Calculated properties

crystal	space group	system	observed	theory	remark	result
orthorhombic BaYAgSe3 (barium yttrium silver selenide)	No. 63	+2% biaxial strain in the (001) plane, other dimensions held	-	r2SCAN meta-GGA	-	average nearest-neighbor distance 2.794 Å; shortest Ag–neighbor distance in the first coordination shell 2.624 Å; distance from Ag to its farthest first-shell neighbor 2.671 Å
tetragonal Ba-Mn-Sn compound BaMn2Sn2	No. 139	-	-	HSEsol	-	theoretical band gap 0.00 eV
MgRuO4	I41/amd	-	-	HSE06 hybrid DFT	-	theoretical minimum vertical band gap 2.034 eV; largest local spin magnetic moment μ_spin 1.074 μ_B; median photon energy of the optical transitions 6.897 eV
KHSeO3	P-1	-	-	r2SCAN meta-GGA	-	conduction-band effective mass 1.44 m₀
monoclinic Pd5AuC2 (palladium gold carbide)	No. 5	-	-	MACE-MPA-0 (machine-learned potential)	-	lowest zone-center optical phonon frequency (negative if imaginary) 51.56 cm-1
tetragonal Mn-Co-Ni compound Mn4Co3Ni	No. 123	-	-	HSE06 hybrid DFT	-	theoretical band gap 0.00 eV
tetragonal Mg2AgAlSe4 (magnesium silver aluminum selenide)	No. 121	-	-	GGA-PBEsol	doubtful	hole effective mass mh* harmonically averaged over directions 0.542 m₀
2H-ScCuO2	No. 194	+3% shear strain between [11-20] and [1-100]	unstrained ScCuO2 (phase not stated): optical gap = 3.3 eV	GLLB-SC	-	theoretical band gap 4.35 eV
triclinic C2H2BClF3N	No. 2	-	-	HSE06+D3(BJ)	doubtful	hole effective mass mh* harmonically averaged over directions 7.233 m₀
hexagonal TaGe2 (tantalum germanide)	No. 180	-	-	GGA-PBEsol	-	ΔEf -0.31 eV atom⁻¹
monoclinic ScOI	No. 12	-2% biaxial strain in the (100) plane	-	r2SCAN+rVV10	-	theoretical band gap 2.23 eV
rhombohedral PbMnC2O6	No. 166	-	-	GGA-PBEsol	-	average volume per atom 12.0 Å^3/atom
SrMg3PbN4	P-1	P1 order with 27% unlike pairs	-	HSE06 hybrid DFT	doubtful: a label or description may not fit the structure that was computed	energy measured from that of the Cm ordering with an unlike-pair fraction of 46% -6.996 meV/atom
orthorhombic BaCu2Si (barium copper silicide)	No. 59	-	-	MACE-MPA-0 (machine-learned potential)	-	lowest zone-center optical phonon frequency (negative if imaginary) 55.68 cm-1
monoclinic C3H6S	No. 14	-	-	rVV10	doubtful	average volume per atom 9.8 Å^3/atom
LiFe2B2	I4/mmm	on the lattice of MgFe2B2	-	GGA-PBEsol	-	average nearest-neighbor distance 2.064 Å; average of the 16 shortest interatomic distances from the Li site 2.638 Å
cubic V-Cr-Fe compound V2CrFe	No. 225	on the lattice of V2MoFe	-	r2SCAN+rVV10	doubtful	electronic density of states near the Fermi level (within about 0.2 eV) 0.548 states/eV per atom; mean Fermi speed 3.799 10⁵ m/s; near-EF spin polarization 7.69 %; largest local spin magnetic moment μ_spin 2.323 μ_B
B19 TiPt	No. 51	-2% biaxial strain in the (100) plane	unstrained TiPt (Pm-3m): volume = 16.26 Å³/atom (diffraction)	PET-MAD-S 1.6 (machine-learned potential)	-	average volume per atom 15.0 Å^3/atom
rhombohedral Al5N3As2	No. 160	-	-	r2SCAN meta-GGA	-	average volume per atom 14.8 Å^3/atom
C15 YNi2	-	-	-	HSE06 hybrid DFT	-	electronic density of states near the Fermi level (within about 0.2 eV) 0.258 states/eV per atom
rhombohedral Mg3In2O6 (magnesium indium oxide)	No. 160	-	-	GGA-PBEsol	-	average volume per atom 12.8 Å^3/atom
trigonal PbCdS2 (lead cadmium sulfide)	No. 156	-	-	HSE06@PBE	-	theoretical minimum vertical band gap 2.507 eV
BaCaMnCoO5	I4/mmm	+1% uniaxial strain along [001]	-	optPBE-vdW	-	net magnetic moment μ 0.54 Bohr magnetons per atom
tetragonal SmAg2Ge2 (samarium silver germanide)	No. 139	-	-	mTASK	-	net magnetic moment μ 1.14 Bohr magnetons per atom